Computed values

| Compound | Symmetry | System | expt. | Functional | Remark | Result |
|---|---|---|---|---|---|---|
| Ti3Co4Rh | R-3m | - | - | r2SCAN | - | density 8.034 g/cc; mean NN distance 2.392 Å; unit-cell parameter a 4.104 Å; length of lattice vector c 20.50 Å; ⟨d⟩ from the Rh site to its 14 NNs 2.689 Å |
| HfTa2Se4 | C2/m | - | - | r2SCAN | - | cell volume per atom 20.7 Å³/atom |
| Hf2TaV3C4 | P-3m1 | using the Ti2TaV3C4 cell parameters | - | PBEsol | - | magnetic moment 0.17 μB per atom |
| Pb3Sn2HgS6 | C2/m | - | - | PBEsol | - | Voigt–Reuss–Hill shear modulus 23.34 GPa; Young's modulus (Voigt–Reuss–Hill average) 60.87 GPa; ν_VRH 0.304; longitudinal sound velocity vl (polycrystalline) 3.402 km/s; speed of sound (shear waves, polycrystal) 1.807 km/s; elastic-constant Debye temperature TD 207.7 K |
| Bi2S2Te | I4/mmm | - | - | WC | - | electronic density of states near the Fermi level (within about 0.2 eV) 0.393 states/eV per atom |
| Pb2RuTaO6 | P4/mmm | - | - | OFR2 | - | magnetic moment 0.10 μB per atom |
| C6H6S6 | P2_1/c | - | - | r2SCAN+D3(BJ) | - | computed Eg 2.52 eV |
| alpha-La2WO6 | - | (001) biaxial strain, ε = -1.5% | - | PBEsol | - | electron effective mass m* 1.39 m₀ |
| La4RhAg3 | Pmm2 | (100) biaxial strain, ε = -2.25% | - | optB86b-vdW | - | computed Eg 0.00 eV |
| ZrTa2Fe3 | P4/mmm | - | - | PET-OMat-S (machine-learned potential) | - | enthalpy of formation -0.18 eV/atom |
| C10H10Cl2HgN6O2 | P-1 | - | volume = 11.54 Å³/atom (298 K, diffraction) | r2SCAN+D3(BJ) | - | cell volume per atom 10.9 Å³/atom |
| Heusler MnCo2Si | Fm-3m | (111) biaxial strain, ε = -1% | unstrained MnCo2Si (Fm-3m): volume = 11.09 Å³/atom (diffraction) | PBEsol | - | cell volume per atom 10.6 Å³/atom |
| BaAgNiAl5 | C2/m | +1.5% uniaxial strain along [010] | - | r2SCAN | - | cell volume per atom 19.6 Å³/atom |
| PbCdF4 | P4/mmm | at p = 20 GPa | - | HSE06 | - | computed Eg 4.58 eV |
| cubic pyrochlore Ca2Ta2O7 | - | under uniaxial strain of -1.6% in the [111] direction | - | LAK | - | computed Eg 2.93 eV |
| CeLi2Au3 | P4/mmm | - | - | PBEsol | - | electronic density of states near the Fermi level (within about 0.2 eV) 1.038 states/eV per atom |
| Mo4Te7Se | Cm | (100)-plane biaxial strain: -3.6%, cell clamped out of plane | - | r2SCAN+rVV10 | doubtful | electron effective mass m* 0.42 m₀ |
| C7H10O5 | P21 | - | - | HSE06+D3(BJ) | without LO-TO splitting | highest phonon wavenumber at q = 0 (without LO–TO splitting) 3397 1/cm |
| YbPd3B2 | P6/mmm | - | - | PBEsol | doubtful: two programs disagree under PBEsol | enthalpy of formation -0.39 eV/atom |
| WMnFeGa | P4_222 | at p = 5 GPa | - | PBEsol | - | cell volume per atom 12.1 Å³/atom |
| NaAg3C4N4S4 | P1 | - | - | PET-OMAD-S (machine-learned potential) | without LO-TO splitting | highest phonon wavenumber at q = 0 (without LO–TO splitting) 2147 1/cm |
| Hf5Cd4Al | P4/mmm | (001) biaxial strain, ε = +1.5% | - | r2SCAN | - | cell volume per atom 20.5 Å³/atom |
| RbYbBr3 | Pm-3m | - | - | HSE06 | - | ν_VRH 0.273; longitudinal sound velocity vl (polycrystalline) 2.920 km/s; speed of sound (shear waves, polycrystal) 1.632 km/s; elastic-constant Debye temperature TD 163.4 K |
| FrMnSb | P4/nmm | - | - | SOGGA | - | magnetic moment 0.00 μB per atom |
| HgSnBi2 | Fm-3m | - | - | HLE17 | - | electronic density of states near the Fermi level (within about 0.2 eV) 0.673 states/eV per atom; average electron speed at the Fermi level 7.835 10⁵ m/s |
| Sc3RhPd2Ga3 | P-62m | - | - | PET-OMAD-S (machine-learned potential) | - | cell volume per atom 16.5 Å³/atom |
| Hf2Mo | C2/m | - | - | MS0 | doubtful: it includes the strain energy of another functional's geometry | enthalpy of formation -0.05 eV/atom |
| Zr2SSe3 | - | sheet | - | HSE06@PBE | - | computed Eg 1.51 eV |
| PbHgS2 | P2_1/m | - | - | rev-vdW-DF2 | - | directional harmonic mean hole mass ⟨1/mh*⟩⁻¹ 0.634 m₀ |
| Bi2Te3O10 | C2/c | - | - | r2SCAN | - | density 6.532 g/cc; mean NN distance 1.908 Å; unit-cell parameter a 16.27 Å; lattice constant b 7.827 Å; length of lattice vector c 8.208 Å; angle β between the conventional lattice vectors a and c 110.8 ° |
| V3N | P-6m2 | - | - | PBEsol+DMFT | - | long-time d-shell moment in the paramagnet (maximum over sites) 0.381 μB; largest equal-time local magnetic moment of any d shell 1.977 μB; effective mass enhancement 1.368 |
| Ag2CdGeSe3Te | Cm | - | - | optB88-vdW | doubtful: it includes the strain energy of another functional's geometry | enthalpy of formation -0.18 eV/atom |